DFT results

Compound	Space group	System	measured	Theory	Remark	Result
MgYZn2Ga	I-4m2	using the MgYZn2Pb cell parameters	-	r²SCAN	without LO-TO splitting	ω_max(Γ) 226 cm-1
4H-tin disulfide	P63mc	strained +5.4% in shear between [0001] and [1-100]	-	r2SCAN+D3(BJ)	-	lowest zone-center optical phonon frequency (negative if imaginary) 20.73 cm-1
LaSBr (lanthanum sulfide bromide)	P4/nmm	-	-	r2SCAN-L	doubtful: it includes the strain energy of another functional's geometry	formation enthalpy -2.40 eV/atom
NbRhCo4	F-43m	-	-	PET-OMat-S (machine-learned potential)	-	modulus of rigidity (Hill average) 85.23 GPa; E_VRH 223.4 GPa; elastic stiffness c11 307.9 GPa; elastic stiffness c12 140.7 GPa; elastic stiffness c44 86.36 GPa; ν (Hill average) 0.310
CaCdSe2	R-3m	-	-	DD-PBE0	-	calculated Eg 2.37 eV
Cd2PtAg	P4/mmm	using the Mg2PtAg cell parameters	-	HISS+SOC	-	density of states N(E) averaged over approximately EF ± 0.2 eV 0.244 states/eV per atom; ⟨vF⟩ 11.83 10⁵ m/s
Ag2ZrCl6	R-3	+2% biaxial strain in the (0001) plane, other dimensions held	-	r2SCAN+D3(BJ)	-	energy relative to the unstrained structure 2.784 meV atom⁻¹; mean in-plane normal stress in the tension-positive convention 0.842 GPa
GeClI	Pnma	-	-	rVV10	-	calculated direct band gap 2.394 eV
AsNO	Cc	-	-	PBE0	-	calculated Eg 5.03 eV
Zn5S4Te	P3m1	-	-	r²SCAN	without LO-TO splitting	ω_max(Γ) 339 cm-1
YFI2	P63/mmc	+3% biaxial strain in the (11-20) plane	-	rVV10	-	calculated Eg 2.44 eV
TiNb2CN2	Amm2	-	-	HSE06	-	calculated Eg 0.00 eV
Cd2TiSe2S2	Fmm2	-	-	PET-OMat-S (machine-learned potential)	without LO-TO splitting	ω_max(Γ) 402 cm-1
Ir7Ru	P-6m2	-	-	PBEsol	-	bulk modulus 384 GPa
Cs2PbCl4Br2	I4/mmm	-	-	MS-PBEl	-	effective mass of electrons 0.72 m₀
Fe2AlGe	P4/mmm	-	-	MACE-MPA-0 (machine-learned potential)	-	average volume per atom 11.6 Å³ per atom
Ti4Zr4Bi3Sb	Amm2	-	-	SOGGA	-	average volume per atom 21.0 Å³ per atom
CoAg3C6N6	P-31m	-	-	PBEsol	-	static εr 4.2
YNiB2	Amm2	at 2 GPa	-	HISS	-	lowest zone-center optical phonon frequency (negative if imaginary) 149.3 cm-1
ZrRhPtPd	Pmmm	-	-	PBEsol	-	lowest zone-center optical phonon frequency (negative if imaginary) 132.8 cm-1; total EPC strength λ 0.279; electron mean free path (EMFP) at room temperature 8.224 nm
B2BrI5	Pm	at 4 GPa	-	PET-OMat-S+D3(BJ) (machine-learned potential)	without LO-TO splitting	ω_max(Γ) 754 cm-1
AuZn	Pmma	-	AuZn (Pm-3m): volume = 15.58 Å³/atom (diffraction)	PBEsol+D3(BJ)	doubtful	average volume per atom 14.8 Å³ per atom
Al4AsBi3	R3m	-	-	PBEsol	-	bulk modulus 48 GPa
GaIn4As3Bi2	R3m	using the GaIn4As3Sb2 cell parameters	-	r²SCAN	without LO-TO splitting	ω_max(Γ) 249 cm-1